DFT results

Within DFT-PBEsol, Al₅InP₂As₃Sb (space group Pmm2) is found to have a Vickers hardness (empirical estimate) of 5.559 GPa, a longitudinal speed of sound in a polycrystal of 5.574 km/s, a transverse speed of sound in a polycrystal of 3.102 km/s and an elastic Debye temperature of 357.5 K.
γ-Ge3N4 (space group Fd-3m) was studied in PET-MAD-S 1.6 (machine-learned potential), where its Vickers hardness (empirical estimate) equals 25.64 GPa, its longitudinal speed of sound in a polycrystal equals 8.360 km/s, its transverse speed of sound in a polycrystal equals 5.078 km/s and its elastic Debye temperature equals 778.8 K. Measurements on it find a nanoindentation hardness of 31 GPa (polycrystal, nanoindentation).
Within DFT-PBEsol, ordered Sn₂.₅Si₀.₅N₄ (space group R3̄m) is found to have a Vickers hardness (empirical estimate) of 16.26 GPa, a longitudinal speed of sound in a polycrystal of 6.874 km/s, a transverse speed of sound in a polycrystal of 3.909 km/s and an elastic Debye temperature of 559.7 K.
Al3GaSb4 (space group P-43m) was studied in DFT-r2SCAN, where its Vickers hardness (empirical estimate) equals 4.930 GPa, its longitudinal speed of sound in a polycrystal equals 4.682 km/s, its transverse speed of sound in a polycrystal equals 2.693 km/s and its elastic Debye temperature equals 288.5 K.
B₄AsP₃ (space group P4̄3m) was studied in DFT-PBEsol, where its Vickers hardness (empirical estimate) equals 23.12 GPa, its longitudinal speed of sound in a polycrystal equals 10.03 km/s, its transverse speed of sound in a polycrystal equals 6.487 km/s and its elastic Debye temperature equals 924.6 K.
Within DFT-PBEsol, Al₃GaSb₂As₂ (space group Cmm2) is found to have a Vickers hardness (empirical estimate) of 5.105 GPa, a longitudinal speed of sound in a polycrystal of 4.935 km/s, a transverse speed of sound in a polycrystal of 2.785 km/s and an elastic Debye temperature of 311.7 K.
spinel Sn₃N₄ (space group Fd3̄m) was studied in PET-MAD-S 1.6 (machine-learned potential), where its Vickers hardness (empirical estimate) equals 15.51 GPa, its longitudinal speed of sound in a polycrystal equals 6.604 km/s, its transverse speed of sound in a polycrystal equals 3.721 km/s and its elastic Debye temperature equals 521.8 K. When Sn3N4 (Fd-3m) is measured, the Vickers hardness is 11 GPa (load 1 N).
Within DFT-PBEsol, InGa5P2As4 (space group Pm) is found to have a Vickers hardness (empirical estimate) of 6.366 GPa, a longitudinal speed of sound in a polycrystal of 5.022 km/s, a transverse speed of sound in a polycrystal of 2.890 km/s and an elastic Debye temperature of 337.9 K.
AlGa₂Si₃P₃ (space group Cm) was studied in DFT-PBEsol, where its Vickers hardness (empirical estimate) equals 8.032 GPa, its longitudinal speed of sound in a polycrystal equals 7.087 km/s, its transverse speed of sound in a polycrystal equals 4.115 km/s and its elastic Debye temperature equals 499.3 K.